Calculated properties

Calculations on magnesium boronitride (Mg$_{3}$BN$_{3}$) [P4/mmm] (+0.5% uniaxial strain along [001]) with MS1 yield a theoretical E$_{g}$^dir of 0.887 eV. With PBEsol, we obtain for UAuSb2 [P4/nmm] (remark: not the ground state) a mean atomic volume of 22.8 Å³/atom. With r²SCAN, we obtain for CsH$_{2}$O$_{8}$P$_{2}$Sc [P2$_{1}$/c] (+1.5% uniaxial strain along [100]) (remark: doubtful) an effective mass of electrons of 8.19 mₑ. With HSE06, we obtain for Al$_{2}$Au$_{3}$GaZn$_{3}$Zr$_{3}$ [P-1] a formation energy from the elements of -0.47 eV atom⁻¹. With PBEsol, we obtain for Co$_{3}$Fe$_{8}$MnPd$_{4}$ [P4mm] (on the lattice of MnFe8Co3Ni4) (remark: doubtful) a DOS within ~0.4 eV of E$_{F}$ of 1.193 states/eV per atom, a spin polarisation near the Fermi level of 10.17 % and a largest on-site spin moment of 2.598 Bohr magnetons. With r²SCAN, we obtain for niobium diarsenide (NbAs$_{2}$) [C2/m] (-1% biaxial strain in the (100) plane) an a of 9.379 Å, a cell length b of 3.381 Å, a c of 7.758 Å, a density ρ of 7.495 g/cm3, a mean nearest-neighbour distance of 2.604 Å and a min. As–1NN distance of 2.447 Å. Measurements on NbAs2 (C2/m) find a = 9.356, b = 3.382, c = 7.797 Å (powder XRD, on the paper's own axes). Measurements on unstrained NbAs2 (monoclinic, C2/m) find a density of 7.41 g/cm³. Calculations on CoCuO$_{7}$Sb$_{2}$ [C2] (at 8 GPa) with TM yield a magnetic moment of 0.35 Bohr magnetons per atom. Calculations on 1T-vanadium(IV) telluride [P-3m1] (+3% biaxial strain in the (0001) plane, other dimensions held) with r2SCAN+rVV10 yield a DOS within ~0.2 eV of E$_{F}$ of 0.781 states/eV per atom, an average Fermi velocity of 2.588 10⁵ m/s, a spin polarisation near the Fermi level of 70.55 %, a largest on-site spin moment of 1.663 Bohr magnetons, an E(ε) − E(0) of 14.96 meV atom⁻¹ and a mean biaxial stress (tension positive) of 2.876 GPa. With PBEsol, we obtain for NiP$_{2}$Si [P-4m2] (P-4m2 order) a mean atomic volume of 16.5 Å³/atom. With HSE06+BSE, we obtain for PbMoO4 [I41/a] (at 16 GPa) an E$_{b}$ (lowest direct exciton) of 0.385 eV, an E$_{X}$ (lowest bright state) of 2.729 eV and a n at 589 nm including e–h interaction of 2.867. In the lab, PbMoO4 (wulfenite, I41/a) at ambient pressure shows a refractive index of 2.4 (at 589 nm, single value). With SevenNet-0 (machine-learned potential), we obtain for C$_{2}$F$_{6}$S [P2$_{1}$/m] (remark: doubtful: it includes the strain energy of another functional's geometry) a formation energy from the elements of -1.04 eV atom⁻¹. Calculations on Au$_{2}$LaLiZn$_{2}$ [C2/m] with SevenNet-l3i5 (machine-learned potential) yield a formation energy from the elements of -0.55 eV atom⁻¹. With PBEsol, we obtain for La2O2Te [I4/mmm] a density ρ of 6.725 g/cm3, a mean nearest-neighbour distance of 2.599 Å, an a of 4.082 Å, a c of 12.96 Å and an avg. NN distance at the La site (4 neighbors) of 2.363 Å. In experiments on it, a = 4.113, c = 13.08 Å (diffraction). Calculations on calcium silicon nitride (CaSiN$_{2}$) [P4/nmm] with MACE-MPA-0 (machine-learned potential) (remark: doubtful: the cell is unstable against strain in DFT) yield an elastic stiffness constant C$_{11}$ of 174.5 GPa, an elastic stiffness constant C$_{12}$ of 204.7 GPa, an elastic stiffness constant C$_{13}$ of 73.58 GPa, an elastic stiffness constant C$_{33}$ of 301.4 GPa and an elastic stiffness constant C$_{44}$ of 70.13 GPa. Calculations on Cu$_{2}$Se$_{4}$SnSr [I-42m] with WC (remark: doubtful: it relaxed to a cell whose proportions differ from the given one's by over 8%) yield a formation energy from the elements of -0.63 eV atom⁻¹. Calculations on Ge$_{3}$NiY$_{2}$ [P6/mmm] (+1.5% biaxial strain in the (11-20) plane) with PBEsol yield a DOS within ~0.4 eV of E$_{F}$ of 0.396 states/eV per atom, an E(ε) − E(0) of 4.727 meV atom⁻¹ and a mean biaxial stress (tension positive) of 2.694 GPa. With PBEsol, we obtain for CeGaO3 (cerium gallate) [Pm-3m] a reflectance at 589 nm of 17.33 %, a refractive index n (λ = 589 nm) of 2.426, an imaginary refractive index (589 nm) of 0.012, a refractive index n (λ = 193 nm) of 2.791 and an imaginary refractive index (193 nm) of 0.988. With EAM (force field), we obtain for Co$_{4}$NiPd [Amm2] (remark: without LO-TO splitting) a highest optical phonon frequency at Γ of 296 1/cm. With HSE06, we obtain for zinc telluride (ZnTe) [P6$_{4}$22] (-3% biaxial strain in the (10-10) plane, other dimensions held) a theoretical E$_{g}$^dir of 1.456 eV, a m$_{h}$* (harmonic average over directions) of 0.231 mₑ, an E(ε) − E(0) of 20.85 meV atom⁻¹ and a mean biaxial stress (tension positive) of -4.418 GPa. As measured, unstrained ZnTe (F-43m) has a band gap of 2.3 eV (300 K). As measured, unstrained ZnTe (zincblende, F-43m) has a hole mass of 0.65 m_e (300 K). With r²SCAN, we obtain for Nb$_{2}$Re$_{7}$ [P-3m1] (on the lattice of V2Re7) a mean nearest-neighbour distance of 2.620 Å and an avg. NN distance at the Nb site (8 neighbors) of 2.645 Å. With HSE06, we obtain for AlCoMn$_{2}$ [F-43m] (-1.5% biaxial strain in the (110) plane) a largest on-site spin moment of 3.724 Bohr magnetons. With PBEsol, we obtain for Al$_{4}$AsSb$_{3}$ [Amm2] a mean atomic volume of 27.7 Å³/atom. Calculations on Cs2NaZnF6 [Fm-3m] with PET-MAD-S 1.6 (machine-learned potential) yield a bulk modulus B of 39 GPa. With PET-OMat-S (machine-learned potential), we obtain for La$_{2}$NaSe$_{4}$Tl [P2/m] a mean atomic volume of 31.2 Å³/atom.